DFT results

G-phase Ge<sub>7</sub>Ni<sub>16</sub>Ti<sub>6</sub> / PET-MAD-S 1.6 (machine-learned potential) / atomic volume: 12.4 Å3/atom
PtPb3P2 (space group P1) / DFT (PBEsol) / atomic volume: 24.9 Å3/atom
h-BN (space group P63/mmc), -2.4% uniaxial strain along [1-100] / rev-vdW-DF2 / atomic volume: 8.8 Å3/atom [experiment: unstrained BN (P63/mmc): volume = 9.04 Å³/atom (diffraction)]
monoclinic Ni-Sn compound Ni<sub>3</sub>Sn<sub>4</sub> (space group C2/m), biaxially strained by +1.5% in the (001) plane / SevenNet-0 (machine-learned potential) / atomic volume: 18.5 Å3/atom [experiment: unstrained Ni3Sn4 (C2/m): volume = 17.86 Å³/atom (diffraction)]
GaInAl2N4 (space group P4/mmm) / PET-OMat-S+D3(BJ) (machine-learned potential) / atomic volume: 9.9 Å3/atom
calcite-type BInO<sub>3</sub> (space group R-3c) / PET-OMAD-S (machine-learned potential) / atomic volume: 10.5 Å3/atom [experiment: volume = 10.36 Å³/atom (296 K, diffraction)]
trigonal silver platinum chromium fluoride AgPtCrF<sub>6</sub> (space group P31c) / PBE+U / atomic volume: 14.0 Å3/atom
hexagonal Na<sub>2</sub>OSe (space group P-6m2), external pressure of 5 GPa / PET-MAD-S 1.6 (machine-learned potential) / atomic volume: 16.5 Å3/atom